First-principles data

We ran DFT-LDA on an alpha-quartz silica(0001) slab (P3_121, #152) (5.5 Å thick layer) and found that its calculated direct band gap is 3.593 eV. In experiments on bulk SiO2 (P42/mnm), the optical gap is 8.75 eV (single crystal, 290 K, optical absorption threshold).
We ran GLLB-SC on a 2D slab of orthorhombic germanium monosulfide (Pnma, #62) (3 layers thick) and found that its calculated direct band gap is 2.393 eV. As measured, bulk GeS (Pnma) has a smallest direct gap of 1.6 eV (single crystal, room-temperature absorption).
When an ordered Ge0.5Si0.5O2(100) slab (P-42_1m, #113) (4.4 Å thick layer) is calculated with HSE06@PBE, the calculated direct band gap is 5.633 eV.
We ran DFT-LDA on a sheet of W2Mo2S5Se3 (Cm) (2 layers) and found that its calculated direct band gap is 1.424 eV.
We ran r2SCAN+rVV10 on a sheet of Au2SO4 (Fddd) (1 layer) and found that its calculated direct band gap is 2.489 eV.
We ran PBEsol+D3 on an ordered chalcopyrite zinc tin phosphide(110) slab (4.0 Å thick layer) and found that its calculated direct band gap is 1.461 eV. Measurements on ZnSnP2 (chalcopyrite, I-42d) find a band gap of 1.45 eV (300 K, direct, undoped).
We ran PBE0@PBE on an ordered Cd0.8Hg0.2Te(100) slab (I-4, #82) (10.3 Å thick layer) and found that its calculated direct band gap is 2.375 eV. Measurements on bulk Cd0.8Hg0.2Te (alloy, F-43m) find a band gap of 1.05 eV (300 K, optical transmission).
When AlN (F-43m) is calculated with HSE06@PBE, the calculated direct band gap is 5.581 eV. As measured, AlN (F-43m) has a smallest direct gap of 5.93 eV (film, spectroscopic ellipsometry).
When 3R-molybdenum disulphide (R3m, #160) is calculated with r2SCAN+D3(BJ), the calculated direct band gap is 1.812 eV.
When the (001) surface of α-cristobalite-like CO2 (P41212) (4.2 Å film) is calculated with HSE06 hybrid DFT, the calculated direct band gap is 7.429 eV.
We ran HSE06 hybrid DFT on a 2D slab of GeSb2STe3 (R3m, #160) (1L) and found that its calculated direct band gap is 0.736 eV.
When a (101) slab of platinum(II) sulfide (PtS) (P4_2/mmc, #131) (18.1 Å thick layer) is calculated with r2SCAN meta-GGA, the calculated direct band gap is 0.667 eV. Measurements on bulk PtS (P42/mmc) find an optical gap of 0.8 eV (300 K, direct).
When palladium selenite (PdSeO3) (P2_1/m, #11) is calculated with GLLB-SC, the calculated direct band gap is 2.495 eV.
We ran HSE06@PBE on ordered In0.25Ga0.75P (P3m1, #156) and found that its calculated direct band gap is 1.548 eV.
We ran DFT (PBE) on the (10-10) surface of wurtzite ZnO (P63mc) (14.2 Å film) and found that its calculated direct band gap is 0.833 eV. Measurements on bulk ZnO (P63mc) find a band gap of 3.2 eV (300 K).
When a (110) slab of zinc selenide (ZnSe) (12.2 Å thick layer) is calculated with HSE06 hybrid DFT, the calculated direct band gap is 2.691 eV. Experiment gives bulk ZnSe (cubic, F-43m) a band gap of 2.67 eV (300 K).
When a BaHfTe3(100) slab (Pnma, #62) (8.0 Å thick layer) is calculated with PBE0@PBE, the calculated direct band gap is 2.359 eV.
We ran revPBE+D3(BJ) on the (110) surface of rutile GeO2 (P42/mnm) (12.5 Å film) and found that its calculated direct band gap is 1.607 eV. When bulk GeO2 (rutile, P42/mnm) is measured, the band gap is 4.68 eV (10 K, optical absorption).
When a Li2AgBr3(010) slab (C2/m, #12) (18.0 Å thick layer) is calculated with PBE0@PBE, the calculated direct band gap is 4.557 eV.
We ran DFT (PBEsol) on the (0001) surface of Sc2O3 (P-3m1) (16.6 Å film) and found that its calculated direct band gap is 4.016 eV. Experimentally, bulk Sc2O3 (Ia-3) has a band gap of 6.0 eV (approximate).
We ran HSE06@PBE on PbCdSeTe (R3m) and found that its calculated direct band gap is 1.231 eV.
We ran DFT (PBE) on magnesium silicon phosphide (MgSiP2) (Pna2_1, #33) and found that its calculated direct band gap is 1.950 eV. As measured, MgSiP2 (chalcopyrite, I-42d) has a band gap of 2.34 eV (UV-vis-NIR transmittance).
We ran HSE06@PBE on the (010) surface of AlBN2 (Cm) (4.1 Å film) and found that its calculated direct band gap is 2.737 eV.
When In4GaPAs4 (I-4m2, #119) is calculated with revTPSS (remark: doubtful: the gap is so narrow that the bands may be crossed or inverted), the calculated direct band gap is 0.077 eV.